We ran GGA-PBEsol on zinc blende magnesium selenide (F-43m, #216) (+3% isotropic strain within the (001) plane) and found that its static dielectric constant κ is 7.4.
When hexagonal BaSiTeO6 (P-6c2, #188) is calculated with r2SCAN+D3(BJ)-ATM, the static dielectric constant κ is 8.7.
When Si3GeO8 (P-4) is calculated with r²SCAN, the static dielectric constant κ is 4.1.
We ran GGA-PBEsol on beta-Y2Si2O7 (C2/m) (-0.75% biaxial strain in the (100) plane) and found that its static dielectric constant κ is 9.2.
We ran r²SCAN on monoclinic K3RbAg2Sb2 (Pm, #6) and found that its static dielectric constant κ is 10.7.
When SrCa2PbTe3Se (Pm) is calculated with r²SCAN, the static dielectric constant κ is 21.8.
When monoclinic calcium peroxide (C2/c, #15) (+3% uniaxial deformation along [010]) is calculated with r2SCAN+D4, the static dielectric constant κ is 8.9.
When tetragonal LiZn2InSe4 (I-42m, #121) is calculated with GGA-PBEsol, the static dielectric constant κ is 9.9.
When triclinic rubidium hydrogen selenide (P-1, #2) is calculated with GGA-PBEsol, the static dielectric constant κ is 6.3.
We ran r²SCAN on Na2ScSbS4 (P2/m) and found that its static dielectric constant κ is 35.6.
When triclinic Ba4Sn3GeO12 (P1, #1) is calculated with GGA-PBEsol, the static dielectric constant κ is 12.3.
We ran GGA-PBEsol on orthorhombic GeN (Pnnm, #58) (remark: doubtful) and found that its static dielectric constant κ is 11.6.
We ran GGA-PBEsol on trigonal BaZnAsH (P3m1, #156) (remark: doubtful) and found that its static dielectric constant κ is 17.6.
When Zn2AsBr (I-42d) is calculated with r²SCAN, the static dielectric constant κ is 13.6.
When orthorhombic BaSrAl4S4Se4 (C222, #21) (P = 4 GPa) is calculated with GGA-PBEsol, the static dielectric constant κ is 8.7.
When wurtzite-stannite MgCu2SiSe4 (-1.2% uniaxial deformation along [010]) is calculated with r²SCAN, the static dielectric constant κ is 9.0.
We ran GGA-PBEsol on monoclinic CsRbYInO4 (P2/m, #10) and found that its static dielectric constant κ is 15.9.
When orthorhombic CaPb2F6 (Immm, #71) is calculated with GGA-PBEsol, the static dielectric constant κ is 19.1.
Experiment gives unstrained CeO2 (Fm-3m) a static permittivity of 23 (microwave dielectric resonator). We ran GGA-PBEsol on ceria (CeO2) (-1.5% isotropic strain within the (110) plane) and found that its static dielectric constant κ is 27.1.
Experiment gives unstrained MoO3 (phase not stated) a static permittivity of 12 (77 K, at 10 kHz). When hexagonal molybdenum trioxide (P63, #173) (-1.2% isotropic strain within the (10-10) plane) is calculated with r²SCAN, the static dielectric constant κ is 16.8.
When MgBeZn2O4 (P3m1) is calculated with GGA-PBEsol, the static dielectric constant κ is 14.8.
When K2NaLiZn2O4 (Cm) is calculated with GGA-PBEsol, the static dielectric constant κ is 11.1.
Measurements on CaGeO3 (perovskite, Pnma) find a static permittivity of 25 (approximate, decompressed high-pressure phase, infrared reflectivity). We ran r²SCAN on calcium metagermanate perovskite (Pnma, #62) (+1% [001] uniaxial strain, lateral dimensions fixed) and found that its static dielectric constant κ is 19.1.
We ran r²SCAN on orthorhombic Rb2PdF3Cl (Amm2, #38) (same cell size and shape as K2PdF3Cl) and found that its static dielectric constant κ is 4.5.